Simulation summary

| Compound | Space group | Case | Method | Average volume per atom [Å3/atom] | observed |
|---|---|---|---|---|---|
| AlAs4Ga2In | Amm2, orthorhombic | - | r2SCAN-L | 24.3 | - |
| ZrTiAs | I4/mmm | - | DFT (LDA) | 16.8 | - |
| ordered Ti0.5Hf0.5Cr2 | F-43m, cubic | - | MACE-MPA-0 (machine-learned potential) | 14.3 | - |
| KLiSe | P-6m2, hexagonal | - | DFT (r2SCAN) | 25.9 | KLiSe (P4/nmm): volume 24.62 Å³/atom (diffraction) |
| AlNaSe2 | C2/c, monoclinic | (001) plane strained biaxially by -1.6% | HISS | 24.5 | - |
| ordered AlAs0.4Sb0.6 | R3m, rhombohedral | - | r2SCAN-L | 26.7 | - |
| MgScZr | P3m1 | - | PET-MAD-S 1.6 (machine-learned potential) | 23.8 | - |
| LaMg2Y3 | P4/mmm, tetragonal | - | PET-OMat-S (machine-learned potential) | 30.1 | - |
| FeSi2 | P4/mmm, tetragonal | (001) plane strained biaxially by -0.8% | hybrid DFT (HSE06) | 11.9 | unstrained FeSi2 (P4/mmm): volume 12.47 Å³/atom (diffraction) |
| KRhS2 | R-3m, rhombohedral | - | hybrid DFT (HSE06) | 23.3 | - |
| wurtzite CdS | P63mc | +2% uniaxial strain along [0001] | SCAN | 25.3 | unstrained CdS (P63mc): volume 25.12 Å³/atom (diffraction) |
| Nb6V | C2/m, monoclinic | - | DFT (r2SCAN) | 17.4 | - |
| GeO4Sr2 | P2_1/c, monoclinic | - | r2SCAN+D3(BJ) | 14.7 | - |
| A15 GeNb3 | - | +1.5% axial strain in the [001] direction | WC | 16.7 | unstrained GeNb3 (Pm-3n): volume 17.25 Å³/atom (diffraction) |
| As2CsCu3K2 | R-3m, rhombohedral | - | PET-OMat-S (machine-learned potential) | 26.7 | - |
| AsBaO3 | R3m, rhombohedral | - | hybrid DFT (HSE06) | 17.6 | - |
| CoCrFeSn | F-43m, cubic | - | PET-OMat-S (machine-learned potential) | 14.0 | - |
| BrSeV | P2_1/m, monoclinic | - | HSE06+D3 | 23.5 | - |
| anatase-type O2Zr | - | - | PET-OMat-S (machine-learned potential) | 14.6 | O2Zr (P21/c): volume 11.74 Å³/atom (diffraction) |
| KNaSr2Br6 | R3 | - | DFT (r2SCAN) | 36.5 | - |
| C4SiTiV2 | P3m1, trigonal | - | hybrid DFT (HSE06) | 11.3 | - |
| TaInO2 | R-3m | - | DFT (r2SCAN) | 14.7 | - |
| AlCrNiTi | F-43m, cubic | -1.2% axial strain in the [001] direction | DFT (r2SCAN) | 14.0 | - |
| rock salt InP | - | -1.5% axial strain in the [111] direction | DFT (PBEsol) | 20.2 | unstrained InP (F-43m): volume 25.41 Å³/atom (diffraction) |